DFT results

Sb$_{2}$SeTe$_{2}$ in P-1
functional: rVV10
remark: without LO-TO splitting
ω$_{max}$(Γ): 168 1/cm
observed: Sb2SeTe2 (rhombohedral tetradymite-type, R-3m): highest zone-centre phonon 168 cm⁻¹ (300 K, polarised micro-Raman)

Sn$_{5}$S$_{6}$ in C2/m
functional: MACE-MPA-0 (machine-learned potential)
remark: without LO-TO splitting
ω$_{max}$(Γ): 246 1/cm

FeCoNi$_{2}$ in P-3m1
functional: SevenNet-0 (machine-learned potential)
remark: without LO-TO splitting
ω$_{max}$(Γ): 344 1/cm

Hf2FeIn in P4/mmm
functional: MACE-MPA-0 (machine-learned potential)
remark: without LO-TO splitting
ω$_{max}$(Γ): 140 1/cm

CsInBr3 in P-1
functional: PET-OMAD-S (machine-learned potential)
remark: without LO-TO splitting
ω$_{max}$(Γ): 222 1/cm

BaPdO$_{3}$ in C2/m
functional: MACE-MPA-0+D3(BJ) (machine-learned potential)
remark: without LO-TO splitting
ω$_{max}$(Γ): 540 1/cm

AgCu6 in Immm
functional: PBEsol
remark: without LO-TO splitting
ω$_{max}$(Γ): 247 1/cm

WReSSe$_{3}$ in Pmn2$_{1}$
functional: rVV10
remark: without LO-TO splitting
ω$_{max}$(Γ): 353 1/cm

Bi$_{3}$AsSe$_{3}$ in P2$_{1}$/m
functional: MACE-MPA-0+D3(BJ) (machine-learned potential)
remark: without LO-TO splitting
ω$_{max}$(Γ): 176 1/cm

NiAu$_{2}$ in I4/mmm
functional: PBEsol
remark: without LO-TO splitting
ω$_{max}$(Γ): 219 1/cm

Pb$_{3}$Sn$_{2}$S$_{3}$Se$_{2}$ in I4mm
functional: PET-MAD-S 1.6 (machine-learned potential)
remark: without LO-TO splitting
ω$_{max}$(Γ): 223 1/cm

WPt2Cu in P4/mmm
functional: EAM (force field)
remark: without LO-TO splitting
ω$_{max}$(Γ): 200 1/cm

LaAuS$_{2}$ in C2/m
functional: PBEsol
remark: without LO-TO splitting
ω$_{max}$(Γ): 378 1/cm

Ba$_{2}$MgF$_{6}$ in I4/mmm
functional: PBEsol
remark: without LO-TO splitting
ω$_{max}$(Γ): 534 1/cm

SrCrO$_{4}$ (strontium chromate) in I4$_{1}$/a
functional: PBEsol
remark: without LO-TO splitting
ω$_{max}$(Γ): 934 1/cm
observed: SrCrO4 (P21/c): highest zone-centre phonon 970 cm⁻¹ (single crystal, Raman spectroscopy)

Mg$_{3}$ZnAl$_{3}$ in P6$_{3}$/m
functional: PET-MAD-S 1.6 (machine-learned potential)
remark: without LO-TO splitting
ω$_{max}$(Γ): 302 1/cm